| Compound | Symmetry | System | expt. | Theory | Calculated band-gap energy [eV] |
|---|---|---|---|---|---|
| Cd3ZnSe4 | P3m1 | +3% shear strain between [11-20] and [1-100] | - | GLLB-SC | 1.29 |
| CdZnSe2 | P3m1 | - | CdZnSe2 (alloy, F-43m): band gap 2.1 eV (experimental value quoted from Adachi's 2009 compilation) | r2SCAN+D3(BJ) | 1.25 |
| LuNbO4 | I41/amd | - | - | HSE06 | 5.59 |
| Ge3Si3N8 | Cc | +2% biaxial strain in the (100) plane | - | HSE06@PBE | 4.36 |
| tungsten molybdenum oxide (WMoO₆) | P4/n | uniaxial strain ∥ [100]: +1% | - | PBEsol | 0.69 |
| Ga4Se3S | P3m1 | +2% biaxial strain in the (0001) plane | - | GW (G0W0 from PBE) | 1.16 |
| Mo₂S₂SeTe | P3m1 | - | - | PBE+D3(BJ) | 0.28 |
| hafnium zirconium selenide (HfZr₃Se₈) | P4̄3m | under 2 GPa pressure | - | HSE06@PBE | 1.50 |
| cubic SnTe | - | under 3 GPa pressure | SnTe (NaCl type, Fm-3m) at ambient pressure: band gap 0.3 eV | rSCAN | 0.00 |
| O3-type NaCrS₂ | R3̄m | - | - | HSE06 | 2.46 |
| tin germanide (SnGe) | P6₃/mmc | under 6 GPa pressure | - | PW91 | 0.00 |
| niobium phosphide (NbP) | P6̄m2 | with the lattice vectors of WP | unstrained NbP (non-centrosymmetric tetragonal, I41md): band gap 0 eV (metallic, no gap) | PBE | 0.00 |
| lead tin oxide (PbSnO₂) | P4mm | - | - | HSE06@PBE | 1.23 |
| trigonal SbI₃ | - | under 8 GPa pressure | SbI3 (R-3) at ambient pressure: band gap 2.3 eV | PBE+D3(BJ) | 1.58 |
| SnGeS₄ | P3̄m1 | sheared by +3.38% between the [112̄0] and [0001] axes | - | rev-vdW-DF2 | 0.52 |
| Cd₄S₂SeTe | Cm | (001) biaxial strain, ε = -1% | - | PBEsol | 0.36 |
| V3WS8 | Imm2 | on the lattice of Mo3WS8 | - | LDA | 0.00 |
| MgSiAs₂ | Pna2₁ | with the lattice vectors of MgSiP₂ | unstrained MgSiAs2 (I-42d): band gap 1.83 eV | HSE06@PBE | 2.10 |
| CaZnSeTe | R3m | under 6 GPa pressure | - | HSE06@PBE | 1.35 |
| Ga₆SeS₅ | Cm | (100) biaxial strain, ε = +3% | - | PBE+D3 | 1.14 |
| SnGeTe₂ | C2 | - | - | PBEsol | 0.00 |
| HfMoZrNbO₈ | P2 | - | - | r2SCAN | 0.00 |
| Hf₃Zr₂CN₄ | Immm | (001) biaxial strain, ε = +2.4% | - | PBEsol | 0.00 |
| BiScSTe2 | R3m | - | - | PW91 | 0.31 |